{"compound": "Ir5GaAl4", "space_group": "P4/mmm", "system": "under +4.5% shear between [110] and [001]", "method": "DFT-HSE06", "computed E_g [eV]": 0.0}
{"compound": "Ta4Nb5", "space_group": "I4/mmm", "method": "SG4", "computed E_g [eV]": 0.0}
{"compound": "Na2SnMoN4", "space_group": "I-4", "method": "DFT-PBEsol", "computed E_g [eV]": 1.5}
{"compound": "AgAuCl4", "space_group": "C2/m", "system": "+3% uniaxial strain along [001]", "method": "GW (G0W0 from PBE)", "computed E_g [eV]": 2.6}
{"compound": "Zr2Ir2SnAl", "space_group": "P-6m2", "method": "DFT-HSE06", "computed E_g [eV]": 0.0}
{"compound": "PbCd3SSe3", "space_group": "P3m1", "method": "M05", "computed E_g [eV]": 2.8}
{"compound": "TiNb4N5", "space_group": "C2/m", "method": "SCAN", "computed E_g [eV]": 0.0}
{"compound": "Cs2SnPbSe6", "space_group": "P1", "method": "DFT-HSE06", "remark": "doubtful: it relaxed to a cell whose proportions differ from the given one's by over 8%", "computed E_g [eV]": 1.4}
{"compound": "CH2ClI", "space_group": "Pna21", "system": "+1% biaxial strain in the (001) plane, other dimensions held", "method": "DFT-r2SCAN", "computed E_g [eV]": 3.8}
{"compound": "Sb2GaP2As", "space_group": "Imm2", "method": "DFT-r2SCAN", "computed E_g [eV]": 0.0}
{"compound": "SnC2N2S2", "space_group": "P-1", "method": "rev-vdW-DF2", "computed E_g [eV]": 2.4, "expt.": "optical gap = 3.37 eV (powder, diffuse reflectance)"}
{"compound": "CrPSiO", "space_group": "Pmc21", "system": "parallel spins", "method": "DFT-HSE06", "computed E_g [eV]": 0.0}
{"compound": "YLuSi2", "space_group": "Amm2", "method": "DFT-HSE06", "computed E_g [eV]": 0.0}
{"compound": "Sc2PSe", "space_group": "Pmmn", "system": "+1.5% biaxial strain in the (001) plane, other dimensions held", "method": "HSE12", "computed E_g [eV]": 0.0}
{"compound": "Si2CN4", "space_group": "Aea2", "system": "biaxially strained by -4.5% in the (010) plane, cell otherwise fixed", "method": "DFT-HSE06", "computed E_g [eV]": 5.7}
{"compound": "C2N2O6S2", "space_group": "C2/c", "system": "under an applied pressure of 6 GPa", "method": "HSE06+D3(BJ)", "computed E_g [eV]": 5.3}
{"compound": "brownmillerite Sr2In2O5", "system": "+1.6% (100) biaxial strain", "method": "DFT-PBEsol", "computed E_g [eV]": 1.0}
{"compound": "K2CuAgHf2Te6", "space_group": "Amm2", "method": "rev-vdW-DF2", "computed E_g [eV]": 0.0}
{"compound": "Rb3ErV2O8", "space_group": "P-3m1", "method": "DFT-HSE06", "remark": "not the ground state", "computed E_g [eV]": 5.0}
{"compound": "SnGe3Se3Te", "space_group": "Amm2", "system": "+1% biaxial strain in the (100) plane", "method": "mBJ", "computed E_g [eV]": 0.5}
{"compound": "LaMnAl6", "space_group": "P4/mmm", "system": "spin polarization neglected", "method": "DFT-HSE06", "computed E_g [eV]": 0.0}
{"compound": "Ag8Tl", "space_group": "I4/mmm", "method": "DFT-PBEsol", "computed E_g [eV]": 0.0}
{"compound": "LaNbB4", "space_group": "P6/mmm", "method": "DFT-r2SCAN", "computed E_g [eV]": 0.0}
{"compound": "Na3BrI2", "space_group": "Cc", "system": "ordering with P1 symmetry, 56% of pairs unlike", "method": "DFT-HSE06", "computed E_g [eV]": 4.8}
{"compound": "NbMo3C4", "space_group": "Fmm2", "method": "DFT-r2SCAN", "computed E_g [eV]": 0.0}
{"compound": "ZrTiWTe6", "space_group": "P-31c", "method": "mTASK", "computed E_g [eV]": 0.0}
{"compound": "TiSn2Te6", "space_group": "R-3", "system": "ordering with R-3 symmetry, 67% of pairs unlike", "method": "rev-vdW-DF2", "computed E_g [eV]": 0.0}
{"compound": "Cu2ZnPbS4", "space_group": "Ama2", "method": "DFT-HSE06", "computed E_g [eV]": 0.0}
{"compound": "InAl3N2P2", "space_group": "P3m1", "method": "OFR2", "computed E_g [eV]": 0.0}
{"compound": "VRu7", "space_group": "P-6m2", "method": "r2SCAN+rVV10", "computed E_g [eV]": 0.0}
{"compound": "UCo4In", "space_group": "F-43m", "method": "MGGAC", "remark": "doubtful", "computed E_g [eV]": 0.0}
{"compound": "SiGe3", "space_group": "P3m1", "system": "biaxially strained by +3% in the (0001) plane, cell otherwise fixed", "method": "HSEsol", "computed E_g [eV]": 0.3}